Computed values

We ran GGA-PBE on In3AlP2O10 (P1, No. 1) (remark: doubtful: it includes the strain energy of another functional's geometry) and found that its mixing enthalpy with respect to P-1 In2PO5 and P-1 Al2PO5 is 14.50 meV/atom.
We ran GGA-PBEsol on MoN (I4/mmm, No. 139) and found that its D(E) averaged from about 0.2 eV below to about 0.2 eV above E_F is 0.446 states/eV per atom and its average electron speed at the Fermi level is 4.899 10⁵ m/s.
We ran PBEsol+D3(BJ) on the (11-20) Al2NP surface (P3m1, No. 156) (6.9 Å thick film) (remark: doubtful: it includes the strain energy of another functional's geometry) and found that its γ_surf is 0.8 J/m².
We ran r²SCAN on SnSi5N8 (Pm, No. 6) and found that its average bond length from Si to its 4 closest atoms is 1.752 Å.
We ran AM05 on the (100) surface of CdZn2S2Se (Imm2) (5.9 Å film) and found that its EA is 3.5 eV.
When the Mg_Fe defect in Fe2TeSO8F2 (C2, No. 5) (1 out of 4) is calculated with r2SCAN+rVV10, the total spin magnetic moment of the cell is 4 μ_B and the largest local spin magnetic moment μ_spin is 3.904 μ_B.
When the (100) Cu5Ni2 surface (C2/m, No. 12) (12.4 Å thick film) is calculated with vdW-DF-C09, the vacuum work function is 4.6 eV.
We ran GGA-PBEsol on the (100) NiTiSi2 surface (Pmmn, No. 59) (7.7 Å thick film) and found that its vacuum work function is 4.6 eV.
We ran r²SCAN on a neutral Hf vacancy (next to 2 C and 4 N) in Hf4CN3 (Pm-3m) (32-atom cell) and found that its D(E) averaged from about 0.4 eV below to about 0.4 eV above E_F is 0.213 states/eV per atom.
When a neutral Mg vacancy in Mg2SiO4 (Fd-3m) (56-atom cell) is calculated with r2SCAN+D3(BJ), the total spin magnetic moment of the cell is 2 μ_B and the largest local spin magnetic moment μ_spin is 0.199 μ_B.
When LaThRu6B4 (P6/mmm) is calculated with PET-MAD-S 1.6 (machine-learned potential), the Θ_D (elastic) is 454.2 K.
When Li2H2SeO5 (P2_1, No. 4) is calculated with GGA-PBEsol, the cell length a is 5.628 Å, the b is 4.941 Å, the unit-cell edge length c is 8.449 Å, the crystallographic density D_x is 2.583 g cm⁻³, the mean NN distance is 1.514 Å and the β angle of the conventional unit cell is 106.9 deg. In the lab, it shows a = 5.58, b = 5.028, c = 8.452 Å (diffraction, on the paper's own axes) and a density of 2.56 g/cm³ (298 K).